Calculated properties

| compound | symmetry | case | measured | theory | remark | result |
|---|---|---|---|---|---|---|
| Nb2ZrC3 | P-3m1, trigonal | same cell size and shape as TaNb2C3 | - | PBE | - | near-Fermi-level density of states (DOS, window half-width ≈ 0.2 eV) 0.307 states/eV per atom |
| hexagonal diamond Si | - | -1.5% equibiaxial strain in (10-10) | unstrained Si (Fd-3m): shear modulus 65.97 GPa (298 K, quasi-isotropic), Young's modulus 161 GPa (polycrystal, polysilicon), Poisson's ratio 0.22 (298 K), longitudinal speed of sound 9.04 km/s | PBEsol | - | G_VRH 58.48 GPa; Hill Young's modulus E_H 147.4 GPa; elastic strain energy 6.168 meV/atom; direction-averaged in-plane stress σ_ip (positive for tension) -3.339 GPa; Poisson's ratio (Hill) 0.260; polycrystalline longitudinal sound velocity 8.695 km/s |
| rock-salt RbI | - | - | band gap 6.1 eV (rocksalt) | PBEsol | - | calculated direct gap E_g,dir 3.786 eV |
| GaBAsSb | R3m | +0.8% biaxial strain in the (0001) plane | - | PBEsol | - | V/N 20.5 Å³/atom |
| BN | F-43m | +1.5% uniaxial strain along [110] | unstrained BN (zincblende, F-43m): thermal conductivity 7.4 W/(cm K) | PBEsol | - | lowest optical-branch frequency at the BZ center (negative for an imaginary mode) 1008 cm⁻¹; average lattice thermal conductivity at room temperature 800.7 W/m-K; κ_l,avg (300 K, no isotope scattering) 1681 W/m-K |
| Pb2SSe | P3m1 | - | - | PBEsol | - | G_VRH 22.97 GPa; Hill Young's modulus E_H 57.54 GPa; elastic constant C11 64.38 GPa; elastic constant C12 31.06 GPa; elastic constant C13 25.72 GPa; elastic constant C33 56.72 GPa |
| MgZnO2 | P-6m2 | - | MgZnO2 (alloy, P63mc): band gap 4.5 eV (film) | PBE | - | calculated direct gap E_g,dir 2.056 eV |
| Cu2AgNi | I4/mmm, tetragonal | - | - | r2SCAN | - | product of resistivity and electron mean free path along the c direction 7.869 10⁻¹⁶ Ω m² |
| Al | R-3m | - | - | PBEsol | - | lowest optical-branch frequency at the BZ center (negative for an imaginary mode) -54.24 cm⁻¹ |
| TiWC2 | P-6m2, hexagonal | - | - | PBEsol | - | near-Fermi-level density of states (DOS, window half-width ≈ 0.2 eV) 0.674 states/eV per atom; average Fermi velocity 2.663 10⁵ m/s; direction-averaged Drude plasma frequency 3.956 eV; ab-plane unscreened plasma frequency 4.283 eV; c-axis Drude plasma frequency 3.203 eV; direction-averaged ρλ 10.67 10⁻¹⁶ Ω m² |
| BiMgK | P4/nmm, tetragonal | - | - | LDA | - | m_e* 0.06 m₀ |
| c-BAs | - | pressure: 16 GPa | BAs (zincblende, F-43m) at ambient pressure: band gap 1.82 eV | GW (G0W0@PBE) | - | calculated E_g 1.67 eV |
| AlScN2 | R3m, rhombohedral | - | - | WC | - | calculated direct gap E_g,dir 3.120 eV |
| cubic ZnTe | - | - | electron mobility 340 cm²/(V s) (298 K), hole mobility 100 cm²/(V s) (298 K) | PBEsol on HSE06 bands with spin–orbit coupling | - | one-third of the trace of the electron mobility tensor at room temperature 1419 cm²/(V s); electron mobility (strain-plane average, 300 K) 1419 cm²/(V s); μ_e,⊥(300 K) along the strain-plane normal 1419 cm²/(V s); directionally averaged hole mobility at room temperature 167.5 cm²/(V s); hole mobility at room temperature averaged over directions in the strained plane 167.5 cm²/(V s); hole drift mobility perpendicular to the plane of strain (T = 300 K) 167.5 cm²/(V s) |
| D022 Al3Nb | I4/mmm, tetragonal | - | - | PBEsol | - | near-Fermi-level density of states (DOS, window half-width ≈ 0.2 eV) 0.133 states/eV per atom; direction-averaged ρλ 74.15 10⁻¹⁶ Ω m²; resistivity–mean free path product in the basal plane 79.38 10⁻¹⁶ Ω m² |
| AlBP2 | P-4m2, tetragonal | - | - | PBEsol | - | G_VRH 74.96 GPa; Hill Young's modulus E_H 184.9 GPa; elastic constant C11 224.3 GPa; elastic constant C12 32.18 GPa; elastic constant C13 74.12 GPa |
| SiSn | P6_3mc, hexagonal | +2.25% equibiaxial strain in (0001), other strain components zero | - | r2SCAN | - | mean distance to the closest neighbouring atom 2.635 angstrom; smallest first-neighbour distance of silicon 2.635 angstrom; longest Si bond length in the first coordination shell 2.645 angstrom |
| SnAg2 | R-3m, rhombohedral | - | - | r2SCAN | - | V/N 20.2 Å³/atom |
| YAlN2 | P3m1 | -2% biaxial strain in the (0001) plane | - | rSCAN | - | harmonic average of the effective mass of holes over crystal directions 1.246 m₀ |
| 211 MAX phase AlNb2C | - | -4.5% equibiaxial strain in (10-10), other strain components zero | - | LDA | - | near-Fermi-level density of states (DOS, window half-width ≈ 0.2 eV) 0.362 states/eV per atom |
| Cd2CaP2 | P-3m1, trigonal | +1.2% equibiaxial strain in (0001) | unstrained Cd2CaP2 (P-3m1): band gap 1.58 eV (powder, photoluminescence) | PBE+D4 | - | calculated E_g 0.81 eV |
| GaInN2 | P3m1, trigonal | - | - | PBEsol | - | V/N 13.4 Å³/atom |
| zinc-blende BP | - | - | - | PBE+D4 | - | harmonic average of the effective mass of holes over crystal directions 0.284 m₀ |
| rock-salt AgCl | Fm-3m | - | band gap 3.25 eV (indirect) | PBE | - | calculated E_g 0.92 eV |
| LiC | Immm | - | - | PBEsol | - | elastic Debye temperature θ_D 679.8 K |
| CsCl-type OsTi | - | - | - | rev-vdW-DF2 | - | near-Fermi-level density of states (DOS, window half-width ≈ 0.2 eV) 0.215 states/eV per atom; G_VRH 139.3 GPa; Hill Young's modulus E_H 353.6 GPa; elastic constant C11 471.8 GPa; elastic constant C12 148.0 GPa; elastic constant C44 125.9 GPa |
| HfZrCSi | P4/mmm | - | - | SevenNet-0 (machine-learned potential) | - | elastic constant C44 55.69 GPa; Poisson's ratio (Hill) 0.279; polycrystalline longitudinal sound velocity 5.916 km/s; isotropic aggregate V_S 3.274 km/s; elastic Debye temperature θ_D 425.2 K |
| ZnCdS2 | P-4m2, tetragonal | - | - | PBEsol | - | harmonic average of the effective mass of holes over crystal directions 0.316 m₀ |
| rutile MgF2 | P42/mnm | - | shear modulus 54.7 GPa (298 K, ultrasonic pulse superposition), Young's modulus 139 GPa, C11 140.2 GPa (sellaite, single crystal), C12 88 GPa (single crystal), C13 62 GPa (single crystal) | PBEsol | - | G_VRH 51.94 GPa; Hill Young's modulus E_H 133.1 GPa; elastic constant C11 137.2 GPa; elastic constant C12 91.58 GPa; elastic constant C13 64.31 GPa |
| Ti2In | I4/mmm | - | - | LAK | doubtful: it includes the strain energy of another functional's geometry | enthalpy of formation -0.11 eV atom⁻¹ |
| rock-salt ScN | - | - | bulk modulus 221 GPa (powder, synchrotron XRD in a diamond anvil cell to 53.9 GPa) | PET-OMAD-S (machine-learned potential) | - | bulk elastic modulus 192 GPa |
| LaB6 | Pm-3m, cubic | uniaxial [001] strain of +1% | unstrained LaB6 (cubic, CsCl type, Pm-3m): density 4.72 g/cm³ | PBEsol | - | calculated density 4.761 g/cm³; mean distance to the closest neighbouring atom 1.852 angstrom; smallest first-neighbour distance of lanthanum 3.036 angstrom; longest La bond length in the first coordination shell 3.048 angstrom; average Poisson strain -0.050 % |